Computed values

CuMg₂₆Se₂₇ (Fm3̄m, no. 225) by B3LYP -> average volume per atom 21.0 Å³/atom
LiMn2Ni9 (P4/mmm) by DFT (r2SCAN) -> average volume per atom 10.9 Å³/atom
Mg₅CdS₆ (C2/m, no. 12) by DFT (r2SCAN) -> average volume per atom 18.1 Å³/atom
β'-Mo₉O₂₆ by hybrid DFT (HSE06) -> average volume per atom 14.4 Å³/atom; vs experimental value: volume 13.86 Å³/atom (diffraction)
ZrMoN₂ (R3̄m, no. 166) by DFT (r2SCAN) -> average volume per atom 11.0 Å³/atom
Y₃C (Immm, no. 71) by r2SCAN+rVV10 -> average volume per atom 25.8 Å³/atom
Ti₅Nb₃ (Pmm2, no. 25) by DFT (r2SCAN) -> average volume per atom 17.7 Å³/atom
U₃Co₂Ni₄ (Cmcm, no. 63) by DFT (r2SCAN) -> average volume per atom 14.2 Å³/atom
SbSiTe3 (R-3) by r2SCAN+rVV10 -> average volume per atom 32.6 Å³/atom
orthopyroxene-type CoSiO₃ by hybrid DFT (HSE06) -> average volume per atom 10.8 Å³/atom; vs experimental value: volume 10.62 Å³/atom (diffraction)
Zr₂In₃ (P4/m, no. 83) by DFT (r2SCAN) -> average volume per atom 22.2 Å³/atom
Cu8As (Cmcm) by DFT (r2SCAN) -> average volume per atom 12.0 Å³/atom
Rb₂LiAsO₄ (Cmc2₁, no. 36) by DFT (r2SCAN) -> average volume per atom 16.7 Å³/atom; vs experimental value: volume 16.88 Å³/atom (diffraction)
pyrite-type SiAs2 (Pa-3) by DFT (r2SCAN) -> average volume per atom 18.5 Å³/atom; vs experimental value: volume 18.21 Å³/atom (diffraction)
NdCuSb₂ (P4/nmm, no. 129), non-spin-polarized by r2SCAN+rVV10 -> average volume per atom 23.7 Å³/atom; vs experimental value: NdCuSb2 (P4/nmm): volume 23.15 Å³/atom (diffraction)
Ni₅ZrO₄(BO₃)₂ (Pnma, no. 62) by r2SCANh -> average volume per atom 9.7 Å³/atom
Mg₁₈Hg₁₇AlS₃₆ (C2, no. 5) by r2SCANh -> average volume per atom 24.1 Å³/atom
AgIn2SbTe2 (Cm) by hybrid DFT (HSE06) -> average volume per atom 34.7 Å³/atom
BaNbS3 (P63/mmc) by DFT-PBEsol -> average volume per atom 22.4 Å³/atom
La₂GdO₃ (P3̄m1, no. 164) by hybrid DFT (HSE06) -> average volume per atom 16.1 Å³/atom
V₂O₅ (Pnma, no. 62) by r2SCAN+rVV10 -> average volume per atom 12.4 Å³/atom; vs experimental value: V2O5 (Pmmn): volume 12.65 Å³/atom (diffraction)
NbRhP (Pnma, no. 62) by DFT (r2SCAN) -> average volume per atom 14.2 Å³/atom
DyRhBi (P6̄2m, no. 189) by DFT (r2SCAN) -> average volume per atom 22.1 Å³/atom
SrLaMnTaO₆ (P2₁, no. 4) by DFT (r2SCAN) -> average volume per atom 13.2 Å³/atom